Calculated properties

Crystal	Space group	System	Theory	Remark	Result	expt.
europium molybdenum boride EuMoB₃	No. 11	-	PBE+U	-	formation energy -0.33 eV/atom	-
ordered CdS₀.₆Se₀.₄	No. 8	ε_biax = +1.5% in the (001) plane	GGA-PBE	-	hole mass (harmonic mean over directions) 0.229 m_e; energy relative to the unstrained cell 2.242 meV/atom; mean in-plane stress, positive in tension 0.869 GPa	-
Fe-Co-Ga compound FeCoGa₂	No. 4	-	SevenNet-l3i5 (machine-learned potential)	-	bulk modulus 116 GPa	-
barium oxide BaO	No. 129	-	rev-vdW-DF2	-	density 6.148 g/cm³; mean distance to the nearest neighbour 2.609 Å; lattice constant a 4.707 Å; lattice constant c 3.738 Å; mean distance from the Ba site to its 4 nearest neighbours 2.609 Å	BaO (halite type, Fm-3m): density = 6.02 g/cm³
GeTiO₄	No. 173	-	GGA-PBE	-	theoretical band gap 4.01 eV	-
bismuth ruthenium aluminum oxide Bi₂RuAlO₆	No. 148	-	MACE-MPA-0 (machine-learned potential)	without LO-TO splitting	highest zone-center phonon frequency 578 cm-1	-
GeSiC	No. 156	-	GGA-PBEsol	-	formation energy 1.18 eV/atom	-
manganese cobalt zinc antimonide Mn₃Co₆Zn₂Sb	No. 164	-	PET-OMat-S (machine-learned potential)	-	bulk modulus 161 GPa	-
cadmium tin sulfide CdSnS₂	No. 160	-	LDA	-	hole mass (harmonic mean over directions) 0.402 m_e; shear modulus (Hill average) 11.94 GPa; Young's modulus (Hill average) 31.82 GPa; elastic constant C11 56.07 GPa; elastic constant C12 26.70 GPa	-
HfAg	P4/nmm	-	GGA-PBEsol	without LO-TO splitting	highest zone-center phonon frequency 166 cm-1	-
Bi₂OSeCl₂	No. 115	fixed Bi₂OSCl₂ cell	SevenNet-l3i5 (machine-learned potential)	-	lowest optical phonon at the zone centre (negative if imaginary) -95.52 cm⁻¹	-
Mn-Fe-Co compound MnFe₄Co₂	No. 42	-	GGA-PBEsol	-	theoretical band gap 0.00 eV	-
lithium tantalum nitride LiTaN₂	No. 166	-	PET-OMat-S (machine-learned potential)	-	volume 12.7 Å³/atom	-
AgFeS₂O₈	No. 12	-	PBE+U	-	formation energy -1.67 eV/atom	-
ordered PbTi₀.₅Hf₀.₅O₃	No. 123	at a pressure of 4 GPa	r²SCAN	-	hole mass (harmonic mean over directions) 0.454 m_e	-
Sr2AlTaO6	C2/m	-	GGA-PBEsol	-	lattice constant a 9.537 Å; lattice constant b 5.506 Å; lattice constant c 5.507 Å; density 6.740 g/cm³; mean distance to the nearest neighbour 2.080 Å; β of the conventional cell 125.3 °	-
tantalum tungsten molybdenum phosphide TaWMo₃P₅	No. 156	-2.4% biaxial strain in (101̄0), no Poisson relaxation	GGA-PBEsol	-	theoretical band gap 0.00 eV	-
cesium copper aluminum chloride Cs₂CuAlCl₆	No. 225	-	r²SCAN	-	formation energy -1.75 eV/atom	-
Ga-Zn compound Ga₃Zn	No. 221	-	GGA-PBE	-	density of states within about 0.2 eV of the Fermi level 0.330 states/eV per atom; mean Fermi velocity 15.41 10⁵ m/s	-
tetragonal YOCl	P4/nmm	+1.5% biaxial strain in the (110) plane	GGA-PBE	-	volume 17.6 Å³/atom	unstrained YOCl (P4/nmm): volume = 16.75 Å³/atom (diffraction)
yttrium scandium aluminum nitride YSc₂AlN₄	No. 166	-	r²SCAN	-	bulk modulus 207 GPa	-
cobalt silicide CoSi₂	No. 139	-	GGA-PBEsol	-	density 5.444 g/cm³; mean distance to the nearest neighbour 2.320 Å; lattice constant a 3.169 Å; lattice constant c 6.992 Å; shortest distance from Co to another atom 2.341 Å	CoSi2 (Fm-3m): density = 4.9 g/cm³ (300 K)
V3SnS8	-	sheet	SevenNet-l3i5 (machine-learned potential)	-	formation energy -0.66 eV/atom	-
strontium lead oxide SrPbO₃	No. 140	-	SevenNet-0 (machine-learned potential)	-	volume 15.4 Å³/atom	SrPbO3 (Pnma): volume = 14.54 Å³/atom (diffraction)
MoSnS4	-	sheet, on the lattice of VSnS4	BLYP	-	density of states within about 0.2 eV of the Fermi level 0.395 states/eV per atom	-
8H-ZnS	-	+1.6% biaxial strain in (0001), no Poisson relaxation	Stillinger-Weber (force field)	-	energy relative to the unstrained cell 4.943 meV/atom; mean in-plane stress, positive in tension 2.404 GPa	-
SiSSe	No. 156	-	HSE	-	theoretical band gap 1.36 eV	-
Mn2FePd3	Cmmm	-	GGA-PBE	doubtful: it includes the strain energy of another functional's geometry	formation energy 0.04 eV/atom	-
ScTeCl	-	nanosheet, uniaxially strained in-plane by +3.6%, normal to a shortest lattice vector, remaining dimensions unchanged	GGA-PBE	-	theoretical band gap 2.08 eV	-
half-Heusler NbCoSb	-	-	PET-OMAD-S (machine-learned potential)	-	volume 17.1 Å³/atom	-
ordered W₀.₅Mo₀.₅S₂	-	nanosheet, biaxial strain ε_∥ = +0.75%	GLLB-SC	doubtful	hole mass (harmonic mean over directions) 0.466 m_e	-
Cd₇S₂Se₅	No. 71	-	PET-MAD-S 1.6 (machine-learned potential)	-	formation energy -0.68 eV/atom	-